Calculated properties

compound	space group	system	method	remark	result	lab value
tantalum nitride (TaN)	P-62m, no. 189	under +4.5% shear between [11-20] and [1-100]	r²SCAN	-	theoretical band-gap energy 0.00 eV	unstrained TaN (ε, hexagonal, P-62m): band gap = 0 eV (a metal, no gap)
MgZnO2	P3m1	-0.75% biaxial strain in the (0001) plane	GGA-PBEsol	-	modulus of rigidity (Hill average) 42.27 GPa; aggregate Young's modulus Y (VRH) 115.0 GPa; C11 201.3 GPa; C12 117.5 GPa; C13 102.0 GPa	-
K2CaMgF6	Fm-3m, no. 225	-	r²SCAN	doubtful: the cell and its end members may not have kept one structure	enthalpy of mixing ΔH_mix from the Pm-3m end members KMgF3 and KCaF3 -6.471 meV per atom	-
TiAl3-type TaGa3	-	-	GGA-PBEsol	-	cell volume per atom 15.4 Å^3/atom	volume = 16.05 Å³/atom (diffraction)
Ga2AlN3	P3m1, no. 156	biaxial ε∥ = -1%, (0001) plane	B3LYP	-	theoretical direct gap Eg,dir 4.188 eV	Ga2AlN3 (alloy, P63mc): band gap = 4.09 eV (film, photoluminescence peak)
KAsS2	R-3m, no. 166	-	GGA-PBE	-	C33 84.31 GPa; C44 28.62 GPa; Poisson's ratio νH in the Hill approximation 0.231; longitudinal wave speed cL in a polycrystal 5.180 km/s; polycrystalline transverse sound velocity 3.065 km/s; θD^el 352.3 K	-
GaBP2	P-4m2, no. 115	-	PET-MAD-S 1.6 (machine-learned potential)	-	wavenumber of the lowest-lying optical phonon at the Brillouin zone centre (negative if imaginary) 185.6 cm^-1	-
ScInSi2O7	C2	-	GGA-PBEsol	-	directional harmonic mean hole mass ⟨1/mh*⟩⁻¹ 2.221 m_e; modulus of rigidity (Hill average) 66.87 GPa; aggregate Young's modulus Y (VRH) 176.6 GPa; maximum phonon frequency at Γ (simulation cell) 1127 cm^-1; enthalpy of mixing ΔH_mix from the C2/m end members Sc2Si2O7 and In2Si2O7 3.440 meV per atom; Poisson's ratio νH in the Hill approximation 0.320	-
Ru4Al3Si	Im-3m	-	WC	doubtful: it includes the strain energy of another functional's geometry	enthalpy of mixing ΔH_mix from the Pm-3m end members RuAl and RuSi -39.29 meV per atom	-
CdAu5	F-43m, no. 216	-	SCAN	-	electronic density of states near the Fermi level (within about 0.2 eV) 0.229 states/eV per atom	-
cubic boron arsenide	-	at p = 3 GPa	GW (G₀W₀@PBEsol)	-	theoretical direct gap Eg,dir 4.133 eV	BAs (F-43m) at ambient pressure: smallest direct gap = 4.12 eV (298 K, ellipsometry)
half-Heusler yttrium platinum antimonide	-	-	GGA-PBEsol	-	lattice parameter along the a axis 6.529 Å; density ρ 9.685 g/cm³; average nearest-neighbor distance ⟨dNN⟩ 2.827 Å; minimum first-shell distance around Y 2.827 Å; longest Y bond length in the first coordination shell 2.827 Å	a = 6.532 Å (powder)
Nb3Sb	Pm-3n	-	r²SCAN	-	cell volume per atom 18.4 Å^3/atom	volume = 18.19 Å³/atom (diffraction)
FeSeS	P2/m, no. 10	superlattice with 1/1 periodicity	GGA-PBEsol	-	polycrystalline transverse sound velocity 4.225 km/s; θD^el 567.6 K	-
TiTaAl2	P4/mmm, no. 123	-	r²SCAN	-	cell volume per atom 16.3 Å^3/atom	-
Ti2PtAl	P3m1, no. 156	-	r²SCAN	-	density ρ 8.229 g/cm³; average nearest-neighbor distance ⟨dNN⟩ 2.699 Å; lattice parameter along the a axis 2.913 Å; cell parameter along the c axis 8.724 Å; average of the 12 shortest interatomic distances from the Pt site 2.802 Å	-
Al3AsSb2	P3m1, no. 156	-	PET-OMAD-S (machine-learned potential)	-	formation energy from the elements -0.19 eV atom⁻¹	-
V3HfCN3	P4mm, no. 99	-	GGA-PBEsol	-	C33 527.8 GPa; C44 123.5 GPa; Poisson's ratio νH in the Hill approximation 0.258; longitudinal wave speed cL in a polycrystal 7.744 km/s; polycrystalline transverse sound velocity 4.423 km/s; θD^el 691.7 K	-
geversite (platinum diantimonide)	-	-	GGA-PBEsol	-	K0 121 GPa	-
wurtzite ZnO	P63mc	at 8 GPa	GGA-PBEsol	without LO-TO splitting	top zone-centre optical mode 572 cm^-1	ZnO (P63mc) at ambient pressure: highest zone-centre phonon = 551.7 cm⁻¹ (single crystal, 10 K, inelastic neutron scattering)
NbMo2Pt	P4_2/mmc, no. 131	-	r²SCAN	-	cell volume per atom 16.1 Å^3/atom	-
CaZnC2O6	R-3, no. 148	-	PET-OMAD-S (machine-learned potential)	-	polycrystalline transverse sound velocity 3.288 km/s; θD^el 498.7 K	-
Sr4SeO3	Pm-3m	-	GGA-PBE	-	polycrystalline transverse sound velocity 3.053 km/s; θD^el 360.6 K	-
WMoC	I-4m2	-	r²SCAN	-	electronic density of states near the Fermi level (within about 0.2 eV) 0.369 states/eV per atom; modulus of rigidity (Hill average) 187.4 GPa; aggregate Young's modulus Y (VRH) 469.1 GPa; C11 678.3 GPa; C12 119.5 GPa; C13 179.7 GPa	-
rock-salt strontium telluride	Fm-3m, no. 225	at p = 1 GPa	GGA-PBE	-	cell volume per atom 36.9 Å^3/atom	-
cubic barium fluoride	-	-	GGA-PBEsol	-	modulus of rigidity (Hill average) 26.05 GPa; aggregate Young's modulus Y (VRH) 68.59 GPa; C11 96.59 GPa; C12 45.24 GPa; C44 26.30 GPa; maximum phonon frequency at Γ (simulation cell) 318.9 cm^-1	shear modulus = 25.2 GPa (295 K, Hill average of single-crystal elastic constants), Young's modulus = 65.4 GPa (298 K, Hill average of single-crystal elastic constants), C11 = 89.5 GPa (cubic, single crystal, 298 K, adiabatic), C12 = 40 GPa (single crystal, 300 K, adiabatic), C44 = 24.95 GPa (fluorite, single crystal, 295 K, adiabatic)
NaCl-type calcium sulfide	-	biaxially strained by +1.6% in the (111) plane, cell otherwise fixed	PBE0@PBE	-	theoretical band-gap energy 4.21 eV	unstrained CaS (Fm-3m): band gap = 4.4 eV
Ag	Im-3m	-	r²SCAN	-	electronic density of states near the Fermi level (within about 0.2 eV) 0.270 states/eV per atom; average electron speed at the Fermi level 14.48 10⁵ m/s; ħω_p (directional average) 9.405 eV; ρ0λ averaged over transport directions 8.315 10⁻¹⁶ Ω m²; E − E_fcc 31.02 meV per atom	Ag (Fm-3m): plasma energy = 9.01 eV (Drude fit by eye to infrared optical constants)
AlB2-type scandium diboride	P6/mmm, no. 191	biaxially strained by +1.6% in the (10-10) plane, cell otherwise fixed	GGA-PBE	-	electronic density of states near the Fermi level (within about 0.2 eV) 0.320 states/eV per atom; average electron speed at the Fermi level 5.861 10⁵ m/s; strain energy 7.818 meV per atom; mean biaxial stress (tension positive) 7.437 GPa	-
RbO3I	R3m, no. 160	-	GGA-PBEsol	-	modulus of rigidity (Hill average) 18.24 GPa; aggregate Young's modulus Y (VRH) 44.85 GPa; C11 56.53 GPa; C12 17.66 GPa; C13 15.27 GPa	-
ZrIrSi3	I4mm, no. 107	-	r²SCAN+rVV10	doubtful: it includes the strain energy of another functional's geometry	formation energy from the elements -0.57 eV atom⁻¹	-
rock-salt sodium iodide	-	at p = 2 GPa	PET-OMAD-S (machine-learned potential)	-	modulus of rigidity (Hill average) 11.65 GPa; aggregate Young's modulus Y (VRH) 30.30 GPa; C11 56.22 GPa; C12 9.95 GPa; C44 7.07 GPa; Poisson's ratio νH in the Hill approximation 0.301	NaI (Fm-3m) at ambient pressure: shear modulus = 8.4 GPa, Young's modulus = 22 GPa, Poisson's ratio = 0.28 (single crystal, 300 K, isotropic average of handbook single-crystal elastic constants); NaI (NaCl structure, Fm-3m) at ambient pressure: C11 = 30.25 GPa (single crystal, 298 K, adiabatic, ultrasonic); NaI (NaCl type, Fm-3m) at ambient pressure: C12 = 8.9 GPa (single crystal, 298 K), C44 = 7.42 GPa (single crystal, 298 K, adiabatic)